Computed values

## KBaSeI (space group P4/mmm, #123)
PBEsol results
C33: 51.94 GPa
C44: 7.27 GPa
Poisson's ratio from the Hill-averaged bulk and shear moduli: 0.273
vL (polycrystal): 3.245 km/s
S-wave velocity of the polycrystalline material: 1.813 km/s
Debye temperature (elastic): 178.8 K

## CuGeSbTe (space group R3m, #160)
PBEsol results
density of electronic states g(E) within roughly 0.2 eV on either side of the Fermi level: 0.205 states/eV per atom
mean Fermi speed: 5.254 10⁵ m/s

## Sn2S3Se (space group P-3m1, #164)
r2SCAN+D3(BJ) results
formation energy: -0.6 eV per atom

## Ti2Cd (space group I4/mmm, #139)
AM05 results
cell volume per atom: 18 Å^3/atom
observed: volume = 18.36 Å³/atom (diffraction)

## KBrCl2 (space group R-3m, #166), +4.5% shear strain between [1-100] and [0001]
HSE06 results
computed minimum direct energy gap: 4.002 eV
strain-induced change in total energy: 0.132 meV atom⁻¹
τ: 0.024 GPa

## Ga2AlPSb2 (space group P3m1, #156), -2% biaxial strain in the (10-10) plane
HISS results
cell volume per atom: 25 Å^3/atom

## AuIn2SnBi (space group P3m1, #156)
r2SCAN results
density of electronic states g(E) within roughly 0.2 eV on either side of the Fermi level: 0.461 states/eV per atom

## RbNaI2O6 (space group Pm, #6)
PBEsol results
cell volume per atom: 18 Å^3/atom

## MgZnO2 (space group P4/mmm), +1.5% uniaxial strain along [110]
HSE06 results
computed minimum direct energy gap: 4.442 eV
observed: MgZnO2 (alloy, P63mc): band gap = 4.5 eV (film)

## Cu3VSe3Te (space group R3m, #160)
vdW-DF-C09 results
formation energy: -0.3 eV per atom

## BAlAs2 (space group Pmm2), +1.5% biaxial strain in the (001) plane
SCAN+rVV10 results
cell volume per atom: 18 Å^3/atom

## NaLi5H4At2 (space group C222)
r2SCAN results
remark: doubtful
me*: 0.36 m₀